DFT results

WC predicts that a t-hafnium oxide(101) slab (11.9 Å thick film) has a computed band gap of 4.07 eV. In the lab, bulk HfO2 (phase not stated) shows a band gap of 5.68 eV. DFT (PBEsol) gives a SnPbS₂(010) slab (No. 38) (6.2 Å thick film) a computed band gap of 0.68 eV. In experiments on bulk SnPbS2 (Pnma), the optical gap is 1.05 eV. DFT (PBEsol) gives an ordered AlAs₀.₅Sb₀.₅(11-20) slab (No. 160) (12.7 Å thick film) a computed band gap of 0.70 eV. HSE06@PBE predicts that a 2D form of H₄CdZnO₄ (No. 10) (2 ML) has a computed band gap of 3.83 eV. PBE+D3(BJ) gives Zn₃MgSi₄O₁₂ (No. 5) a computed band gap of 3.86 eV. DFT (LDA) gives a sheet of alpha-GeSe (Pnma) (1 layer) a computed band gap of 0.82 eV. In the lab, GeSe (Pnma) shows a band gap of 1.26 eV (nanostructure, 4 layers, diffuse reflectance). DFT (PBEsol) gives an InPd₂Lu₂(100) slab (No. 127) (7.5 Å thick film) a computed band gap of 0.00 eV. PBE+D3(BJ) gives molybdenum sulfide selenide (No. 6) a computed band gap of 0.70 eV. Experiment gives MoSeS (Janus 1H monolayer, P3m1) an optical gap of 1.75 eV (monolayer, 77 K, photoluminescence). optB88-vdW gives Sn₃SiGe₂O₁₂ (No. 3) a computed band gap of 2.33 eV. HSE06@PBE predicts that a 2D form of ordered InSe₀.₅S₀.₅ (No. 186) (1 layer thick) has a computed band gap of 2.44 eV. vdW-DF-cx predicts that HfZrTiN3 (C2) has a computed band gap of 0.00 eV. HSE06@PBE gives the (001) surface of monoclinic ZrO2 (P21/c) (5.2 Å film) a computed band gap of 5.88 eV. In experiments on bulk ZrO2 (P21/c), the band gap is 5.3 eV. PBE+D3(BJ) gives HgCsBr₃ (No. 221) a computed band gap of 0.00 eV. Measurements on HgCsBr3 (trigonal noncentrosymmetric, P32) find a band gap of 3.0 eV (powder, UV-vis diffuse reflectance). DFT (PBE) predicts that ordered Cd₀.₅Mg₀.₅Te (No. 122) has a computed band gap of 1.45 eV. PBE+D3 gives a 2D form of Bi₃SbTe₆ (No. 6) (1 layer thick) a computed band gap of 0.94 eV. DFT (PBE) predicts that a NiPdSi₂(001) slab (No. 11) (17.5 Å thick film) has a computed band gap of 0.00 eV. DFT (PBE) predicts that a molybdenum nickel boride(010) slab (No. 71) (6.7 Å thick film) has a computed band gap of 0.00 eV. In the lab, bulk Mo2NiB2 (Immm) shows a band gap of 0 eV (metallic, no gap). HSEsol predicts that rock salt magnesium oxide has a computed band gap of 6.42 eV. When it is measured, the band gap is 7.5 eV (rocksalt, direct). hybrid DFT (HSE06) gives CdMgAsCl (No. 156) a computed band gap of 0.36 eV. hybrid DFT (HSE06) predicts that a (110) slab of potassium chloride (with a thickness of about 8 Å) has a computed band gap of 5.27 eV. DFT (PBE) predicts that a Rh₅Ru(100) slab (No. 12) (17.0 Å thick film) has a computed band gap of 0.00 eV. WC predicts that the (11-20) surface of AgBiAsI (P3m1) (4.3 Å film) has a computed band gap of 1.17 eV. vdW-DF-cx predicts that PbZrSr₂O₆ (No. 127) has a computed band gap of 1.11 eV. rev-vdW-DF2 predicts that a 2D form of GeSb₂Se₄ (No. 160) (1 layer thick) (remark: doubtful: the gap is so narrow that the bands may be crossed or inverted) has a computed band gap of 0.06 eV.